Calculated properties

In5GaAs6 (space group P-4m2); r2SCAN meta-GGA (remark: doubtful); mean κ_lat (T = 300 K): 16.09 W/(m K); c-axis phonon thermal conductivity κ_ph at T = 300 K: 13.38 W/(m K); direction-averaged lattice contribution to the thermal conductivity at 300 K with every element isotopically pure: 16.13 W/(m K)
Cd5S4Te (space group I-4m2); PET-OMAD-S (machine-learned potential); mean κ_lat (T = 300 K): 4.370 W/(m K); basal-plane (⊥ c) lattice thermal conductivity at T = 300 K: 5.183 W/(m K); direction-averaged lattice contribution to the thermal conductivity at 300 K with every element isotopically pure: 4.472 W/(m K)
Ca3HgF8 (space group Pm-3m); PET-MAD-S 1.6 (machine-learned potential); mean κ_lat (T = 300 K): 3.348 W/(m K); direction-averaged lattice contribution to the thermal conductivity at 300 K with every element isotopically pure: 3.356 W/(m K)
Sc2In2YN5 (space group R3m); DFT (PBEsol) (remark: doubtful); mean κ_lat (T = 300 K): 8.300 W/(m K); c-axis phonon thermal conductivity κ_ph at T = 300 K: 5.843 W/(m K); direction-averaged lattice contribution to the thermal conductivity at 300 K with every element isotopically pure: 8.306 W/(m K)
CuSiBiS (space group R3m); r2SCAN meta-GGA (remark: doubtful); mean κ_lat (T = 300 K): 8.091 W/(m K); c-axis phonon thermal conductivity κ_ph at T = 300 K: 3.894 W/(m K); direction-averaged lattice contribution to the thermal conductivity at 300 K with every element isotopically pure: 8.202 W/(m K)
6H-SiC (space group P63mc); PET-OMat-S (machine-learned potential); mean κ_lat (T = 300 K): 313.7 W/(m K); basal-plane (⊥ c) lattice thermal conductivity at T = 300 K: 348.0 W/(m K); c-axis phonon thermal conductivity κ_ph at T = 300 K: 245.1 W/(m K); direction-averaged lattice contribution to the thermal conductivity at 300 K with every element isotopically pure: 351.6 W/(m K); vs observed: thermal conductivity = 4.9 W/(cm K) (6H, 300 K), thermal conductivity = 490 W/(m K) (6H, single crystal, in the basal plane, 300 K, high purity), thermal conductivity = 273 W/(m K) (6H, single crystal, along c, 300 K, semi-insulating)
ZnHg3Se2Te2 (space group Cmm2); DFT (PBEsol) (remark: doubtful); mean κ_lat (T = 300 K): 0.570 W/(m K); direction-averaged lattice contribution to the thermal conductivity at 300 K with every element isotopically pure: 0.571 W/(m K)
RbZnSb (space group P-6m2); r2SCAN meta-GGA; mean κ_lat (T = 300 K): 3.022 W/(m K); basal-plane (⊥ c) lattice thermal conductivity at T = 300 K: 3.910 W/(m K); c-axis phonon thermal conductivity κ_ph at T = 300 K: 1.246 W/(m K); direction-averaged lattice contribution to the thermal conductivity at 300 K with every element isotopically pure: 3.088 W/(m K)
NaAsS2 (space group Pm); PET-OMat-S (machine-learned potential) (remark: doubtful); mean κ_lat (T = 300 K): 2.530 W/(m K); direction-averaged lattice contribution to the thermal conductivity at 300 K with every element isotopically pure: 2.535 W/(m K)
NaScO2 (space group I41/amd); r2SCAN meta-GGA; mean κ_lat (T = 300 K): 8.435 W/(m K); basal-plane (⊥ c) lattice thermal conductivity at T = 300 K: 9.243 W/(m K); c-axis phonon thermal conductivity κ_ph at T = 300 K: 6.819 W/(m K); direction-averaged lattice contribution to the thermal conductivity at 300 K with every element isotopically pure: 8.438 W/(m K)
Cu2MgO4 (space group I41/amd); PET-OMat-S (machine-learned potential); mean κ_lat (T = 300 K): 19.82 W/(m K); basal-plane (⊥ c) lattice thermal conductivity at T = 300 K: 28.02 W/(m K); c-axis phonon thermal conductivity κ_ph at T = 300 K: 3.398 W/(m K); direction-averaged lattice contribution to the thermal conductivity at 300 K with every element isotopically pure: 20.14 W/(m K)
Ba3AlN3 (space group P63/m); PET-OMat-S+D3(BJ) (machine-learned potential); mean κ_lat (T = 300 K): 2.682 W/(m K); basal-plane (⊥ c) lattice thermal conductivity at T = 300 K: 2.101 W/(m K); c-axis phonon thermal conductivity κ_ph at T = 300 K: 3.842 W/(m K); direction-averaged lattice contribution to the thermal conductivity at 300 K with every element isotopically pure: 2.687 W/(m K)
2H-InCuO2 (space group P63/mmc); DFT (PBEsol); mean κ_lat (T = 300 K): 25.06 W/(m K); basal-plane (⊥ c) lattice thermal conductivity at T = 300 K: 20.93 W/(m K); c-axis phonon thermal conductivity κ_ph at T = 300 K: 33.31 W/(m K); direction-averaged lattice contribution to the thermal conductivity at 300 K with every element isotopically pure: 25.61 W/(m K)
Ga2AlAs3 (space group I-4m2), +2% biaxial strain in the (001) plane; PET-OMAD-S (machine-learned potential); mean κ_lat (T = 300 K): 24.57 W/(m K); basal-plane (⊥ c) lattice thermal conductivity at T = 300 K: 27.17 W/(m K); direction-averaged lattice contribution to the thermal conductivity at 300 K with every element isotopically pure: 24.89 W/(m K)
β-TaNO; PET-OMat-S (machine-learned potential); mean κ_lat (T = 300 K): 19.02 W/(m K); direction-averaged lattice contribution to the thermal conductivity at 300 K with every element isotopically pure: 19.03 W/(m K)
2H-aluminum nitride; DFT (PBEsol); mean κ_lat (T = 300 K): 304.3 W/(m K); basal-plane (⊥ c) lattice thermal conductivity at T = 300 K: 310.7 W/(m K); c-axis phonon thermal conductivity κ_ph at T = 300 K: 291.3 W/(m K); direction-averaged lattice contribution to the thermal conductivity at 300 K with every element isotopically pure: 304.6 W/(m K); vs observed: thermal conductivity = 260 W/(m K) (wurtzite), thermal conductivity = 2.85 W/(cm K) (2H), thermal conductivity = 170 W/(m K) (manufacturer's data)
Be3HgS4 (space group P-43m); r2SCAN meta-GGA; mean κ_lat (T = 300 K): 10.25 W/(m K); direction-averaged lattice contribution to the thermal conductivity at 300 K with every element isotopically pure: 10.40 W/(m K)
zinc-blende gallium nitride; r2SCAN meta-GGA; mean κ_lat (T = 300 K): 216.1 W/(m K); direction-averaged lattice contribution to the thermal conductivity at 300 K with every element isotopically pure: 308.7 W/(m K); vs observed: GaN (hexagonal, P63mc): thermal conductivity = 210 W/(m K)
CaMg2Bi2 (space group P-3m1), +0.75% biaxial strain in the (0001) plane; PET-OMAD-S (machine-learned potential); mean κ_lat (T = 300 K): 3.451 W/(m K); basal-plane (⊥ c) lattice thermal conductivity at T = 300 K: 3.473 W/(m K); c-axis phonon thermal conductivity κ_ph at T = 300 K: 3.406 W/(m K); direction-averaged lattice contribution to the thermal conductivity at 300 K with every element isotopically pure: 3.465 W/(m K); vs observed: unstrained CaMg2Bi2 (P-3m1): thermal conductivity = 2.91 W/(m K) (polycrystal, 295 K, less the electrons' part, measured total less Wiedemann-Franz electronic part); unstrained CaMg2Bi2 (P-3m1): thermal conductivity = 2.9 W/(m K) (polycrystal, 302 K, less the electrons' part)
In2TeS (space group Pmn21), +2.4% uniaxial strain along [001]; PET-OMAD-S (machine-learned potential); mean κ_lat (T = 300 K): 1.450 W/(m K); direction-averaged lattice contribution to the thermal conductivity at 300 K with every element isotopically pure: 1.455 W/(m K)
Cu2GaAlTe4 (space group I-4); PET-OMAD-S+D3(BJ) (machine-learned potential) (remark: doubtful); mean κ_lat (T = 300 K): 9.229 W/(m K); basal-plane (⊥ c) lattice thermal conductivity at T = 300 K: 9.487 W/(m K); c-axis phonon thermal conductivity κ_ph at T = 300 K: 8.712 W/(m K); direction-averaged lattice contribution to the thermal conductivity at 300 K with every element isotopically pure: 9.413 W/(m K)
ZrSnO4 (space group Cmmm); PET-OMat-S (machine-learned potential); mean κ_lat (T = 300 K): 22.70 W/(m K); direction-averaged lattice contribution to the thermal conductivity at 300 K with every element isotopically pure: 23.27 W/(m K)
B3As2Sb (space group I-4m2), +2.25% shear strain between [001] and [110]; PET-OMAD-S (machine-learned potential); mean κ_lat (T = 300 K): 205.8 W/(m K); basal-plane (⊥ c) lattice thermal conductivity at T = 300 K: 246.7 W/(m K); direction-averaged lattice contribution to the thermal conductivity at 300 K with every element isotopically pure: 230.6 W/(m K)
AlSiS (space group R-3m); PET-OMAD-S+D3(BJ) (machine-learned potential); mean κ_lat (T = 300 K): 19.98 W/(m K); basal-plane (⊥ c) lattice thermal conductivity at T = 300 K: 28.04 W/(m K); c-axis phonon thermal conductivity κ_ph at T = 300 K: 3.848 W/(m K); direction-averaged lattice contribution to the thermal conductivity at 300 K with every element isotopically pure: 20.27 W/(m K)